DFT results

Task: estimate the HSE06 result for a 2D sheet of TiZrPtS₆ (biaxially strained in plane by +3%).
Answer: calculated bandgap 1.91 eV

Task: estimate the PBE+D3 result for BiSb3Se4Te2 (Pm).
Answer: orientationally averaged effective hole mass (harmonic average) 0.144 mₑ

In the lab, NbLaBa2O6 (C2/m) shows a volume of 15.61 Å³/atom (300 K, diffraction).
Task: estimate the PBE result for NbLaBa₂O₆ (#12).
Answer: average volume per atom 16.6 Å³/atom

Q: What does PBE+D3 give for Ba₃SSe₂ (#187)?
A: The C33 is 81.75 GPa and the C44 is 26.16 GPa.

Q: What does PET-OMAD-S (machine-learned potential) give for Nb₂HfZr₂N₅ (#160) (remark: without LO-TO splitting)?
A: The ω_max(Γ) is 561 1/cm.

Task: estimate the MACE-MPA-0 (machine-learned potential) result for Zn₄CdMgO₆ (#156).
Answer: C44 28.06 GPa

In the lab, InTe (I4/mcm) shows a band gap of 0.22 eV (polycrystal, optical absorption).
Task: estimate the r2SCAN result for InTe (indium(II) telluride) (#187).
Answer: calculated bandgap 0.62 eV

Experiment gives KBr (Fm-3m) at ambient pressure an electron mass of 0.7 m_e (polaron mass, cyclotron resonance).
Q: What does rSCAN give for rock-salt KBr (Fm-3m) (at 3 GPa)?
A: The average electron effective mass is 0.36 mₑ.

Q: What does PBE give for ordered In₀.₂₅Ga₀.₂₅Al₀.₅N (#156) (-1% (112̄0) biaxial strain)?
A: The orientationally averaged effective hole mass (harmonic average) is 0.757 mₑ.

Measurements on unstrained GaInO3 (P63/mmc) find a volume of 11.42 Å³/atom (diffraction).
Task: estimate the PBE result for GaInO₃ (#8) (-1.5% (100) biaxial strain).
Answer: average volume per atom 12.5 Å³/atom

Task: estimate the PBE result for Mo₂CuLaO₆ (#123).
Answer: crystallographic density D_x 6.558 g/cm³, average nearest-neighbor distance 2.126 Å, unit cell dimension a 3.966 Å, c-axis length 7.894 Å and Mo-site bond length averaged over the 6 nearest neighbours 1.985 Å

Task: estimate the r2SCAN result for ordered Zn₀.₅Cd₀.₅In₂Se₄ (#5) (-0.5% uniaxial deformation along [001]).
Answer: longest Se bond length in the first coordination shell 2.652 Å and avg. transverse strain ε_T 0.120 %

When unstrained NiO (NaCl type, rhombohedrally distorted, R-3m) is measured, a = 4.18 Å. When unstrained NiO (trigonal, R-3m) is measured, the density is 6.79 g/cm³ (296 K, X-ray density).
Q: What does PBEsol give for NiO (R-3m) (-2.4% uniaxial strain along [0001])?
A: The unit cell dimension a is 2.950 Å, the c-axis length is 6.919 Å, the crystallographic density D_x is 7.137 g/cm³, the average nearest-neighbor distance is 2.057 Å, the shortest Ni nearest-neighbour distance is 2.057 Å and the longest Ni bond length in the first coordination shell is 2.057 Å.

Task: estimate the PBE result for SnMg₄N₄ (#215).
Answer: lowest zone-center optical phonon frequency (negative if imaginary) 183.9 1/cm and birefringence (n_e − n_o) 0.000

Q: What does MS2 give for delta-niobium(III) nitride (remark: doubtful: it includes the strain energy of another functional's geometry)?
A: The relative energy vs. the P63/mmc polymorph is 174.8 meV/atom.

In the lab, HfS2 (P-3m1) shows a band gap of 1.96 eV (1T octahedral layered).
Q: What does HSE06@PBE give for CdI2-type hafnium(IV) sulfide?
A: The calculated bandgap is 1.75 eV.

Task: estimate the SevenNet-l3i5 (machine-learned potential) result for VNbTiN₃ (#44) (+3% uniaxial deformation along [100]).
Answer: average volume per atom 9.9 Å³/atom

Task: estimate the r2SCAN result for NiIr₂Si₆ (#139).
Answer: average volume per atom 14.5 Å³/atom

Task: estimate the LDA result for Al₃PAs₂ (#156).
Answer: calculated minimum direct band gap 2.013 eV

Task: estimate the PBE result for Nb2SiAs (P63/mmc).
Answer: average DOS within approximately ±0.2 eV of the Fermi level 0.416 states/eV per atom

Q: What does PET-OMAD-S (machine-learned potential) give for GaIn₃N₃As (#156) (strained +4.5% in shear between [0001] and [112̄0])?
A: The lowest zone-center optical phonon frequency (negative if imaginary) is 40.53 1/cm.

Q: What does BKS (force field) give for alpha-cristobalite SiO2 (P41212) (+3.6% biaxial strain in the (001) plane)?
A: The strain energy is 7.435 meV/atom and the mean biaxial stress (tension positive) is 2.227 GPa.

As measured, YCo2 (amorphous) has a saturation moment per atom of 1.07 μB (approximate, moment per Co atom).
Q: What does PBEsol give for cubic Laves phase YCo2 (Fd-3m)?
A: The magnetization M is 0.56 μB/atom.

Task: estimate the GFN1-xTB (tight binding) result for W₃NbS₈ (#187) (+2.4% (0001) biaxial strain) (remark: doubtful: the average over energy may be far from the value at the Fermi level itself, and can even change the other way).
Answer: average DOS within approximately ±0.4 eV of the Fermi level 0.262 states/eV per atom

Q: What does PBE+U give for WNi₂O₆ (#136)?
A: The unit cell dimension a is 4.644 Å and the c-axis length is 8.957 Å.

Task: estimate the r2SCAN+rVV10+SOC result for ordered CdSe₀.₅Te₀.₅ (#156).
Answer: calculated bandgap 0.39 eV

Task: estimate the PBE result for InGaNAs (R3m) (at 4 GPa).
Answer: average DOS within approximately ±0.2 eV of the Fermi level 0.099 states/eV per atom

Task: estimate the PBE result for HfZr2TiO8 (P2) (at 1.5 GPa) (remark: doubtful).
Answer: orientationally averaged effective hole mass (harmonic average) 2.876 mₑ

Q: What does GFN1-xTB (tight binding) give for AlGa₆P₃As₄ (#160)?
A: The lowest zone-center optical phonon frequency (negative if imaginary) is 31.03 1/cm.

Q: What does CHGNet 0.3.0 (machine-learned potential) give for ordered Ba₀.₅Sr₀.₅HfO₃ (#123)?
A: The Hill shear modulus is 79.58 GPa, the Young's modulus E in the Hill approximation is 204.2 GPa, the Voigt-Reuss-Hill Poisson ratio ν_VRH is 0.283, the polycrystalline longitudinal sound velocity is 5.832 km/s, the v_t (polycrystal) is 3.207 km/s and the θ_D from elastic constants is 435.9 K.

Task: estimate the r2SCAN result for a 2D sheet of ordered GaSe₀.₅S₀.₅ (biaxially strained in plane by +1%).
Answer: average electron effective mass 0.22 mₑ

Q: What does PBEsol give for ordered AlP₀.₃₇₅As₀.₆₂₅ (#6)?
A: The shortest Al nearest-neighbour distance is 2.368 Å and the longest Al bond length in the first coordination shell is 2.463 Å.